| Formula | Symmetry | System | Method | Calculated band gap [eV] | experimental value |
|---|---|---|---|---|---|
| ordered BeTe₀.₅Se₀.₅ | P-4m2 | - | PBE0@PBE | 3.2 | - |
| rocksalt strontium monosulfide | - | +0.5% uniaxial strain along [001] | GW (G₀W₀@PBE) | 3.9 | unstrained SrS (Fm-3m): band gap = 4.32 eV (an indirect gap, at an unstated temperature) |
| T2-MgAl₂C₂ | P-3m1 | - | HSE06 | 2.5 | - |
| B1 lead monoselenide | - | - | r2SCAN | 0.6 | band gap = 0.26 eV (rocksalt, direct) |
| rocksalt calcium monotelluride | Fm-3m | -1% biaxial strain in the (111) plane | TPSS | 1.5 | unstrained CaTe (Fm-3m): optical gap = 4.1 eV |
| O3-NaScO₂ | - | - | LDA | 4.1 | - |
| layered LiRhO₂ | - | - | GW (G₀W₀@PBE) | 2.6 | - |
| fluorite-type LaH2 | Fm-3m | -1% biaxial strain in the (001) plane | r2SCAN | 0.0 | unstrained LaH2 (Fm-3m): band gap = 0 eV (a metal, no gap) |
| PtRhCu₆ | P-6m2 | - | PBEsol | 0.0 | - |
| sodium hexafluorophosphate | Fm-3m | - | LDA | 7.2 | - |
| InAl₂SbAs₂ | I-4m2 | - | PBEsol | 0.6 | - |
| cubic caesium potassium antimonide | - | - | PBE0@PBE | 2.2 | band gap = 1.0 eV |
| MgRh₂O₄ | Fd-3m | on the lattice of MgAl2O4 | HSE06@PBE | 3.2 | - |
| ordered Mg₀.₅Cd₀.₅S | P-4m2 | +3% biaxial strain in the (001) plane, other dimensions held | GW (G₀W₀@PBE) | 3.1 | - |
| ordered ZnTe₀.₅Se₀.₅ | P-4m2 | - | revPBE | 1.2 | ZnTe0.5Se0.5 (alloy, F-43m): band gap = 2.3 eV |
| dimagnesium silicide | Fm-3m | - | B3LYP | 1.2 | band gap = 0.77 eV (extrapolated to 0 K) |
| TiSiC₂ | R3m | +1.5% biaxial strain in the (0001) plane | PBE | 1.3 | - |
| BaAlSiH | P3m1 | -1.6% uniaxial strain along [0001] | LDA | 0.6 | - |
| lithium magnesium nitride | F-43m | - | GW (G₀W₀@PBE) | 3.6 | LiMgN (alloy, Fm-3m): band gap = 3.3 eV |
| ReAl₂ | P6₃/mmc | - | PBE | 0.0 | - |
| tantalum(III) nitride | P6₃mc | - | r2SCAN | 0.0 | TaN (ε, hexagonal, P-62m): band gap = 0 eV (a metal, no gap) |
| wurtzite aluminium nitride | - | - | PBEsol+D3 | 4.1 | band gap = 6.23 eV (wurtzite) |
| cubic indium monophosphide | F-43m | +1.5% biaxial strain in the (001) plane | HSE06@PBE | 1.1 | unstrained InP (F-43m): band gap = 1.42 eV (Varshni fit to 0 K) |
| Ba₂InVO₆ | Fm-3m | on the lattice of Ba2InTaO6 | r2SCAN | 1.8 | - |
| PbZn₂S₂Se | I-4m2 | on the lattice of CdZn2S2Se | HSE06@PBE | 1.4 | - |
| Cs2TiCl6 | Fm-3m | +1.6% biaxial strain in the (001) plane | PBEsol | 2.2 | Cs2TiCl6 (Fm-3m): optical gap = 2.54 eV (film, optical absorption onset) |
| BeCdSSe | P3m1 | -1.5% biaxial strain in the (0001) plane | PBEsol | 0.8 | - |
| AlBN₂ | R3m | +3% biaxial strain in the (0001) plane | HSE03 | 4.0 | - |
| rock-salt BaS | Fm-3m | +2.4% biaxial strain in the (001) plane, other dimensions held | PBEsol | 2.0 | unstrained BaS (NaCl type, Fm-3m): band gap = 3.81 eV (single crystal, 2 K, indirect, X conduction band to Gamma valence band) |
| half-Heusler titanium cobalt antimonide | - | +2.4% biaxial strain in the (001) plane | GW (G₀W₀@PBE) | 1.3 | - |
| ZB gallium monoarsenide | - | +2.4% uniaxial strain along [110], other dimensions held | HSE06@PBE | 0.8 | unstrained GaAs (sphalerite, F-43m): band gap = 1.43 eV (at Γ) |
| stishovite (SiO2) | P42/mnm | -1% uniaxial strain along [110] | HSE06@PBE | 7.6 | unstrained SiO2 (P42/mnm): optical gap = 8.75 eV (single crystal, 290 K, optical absorption threshold) |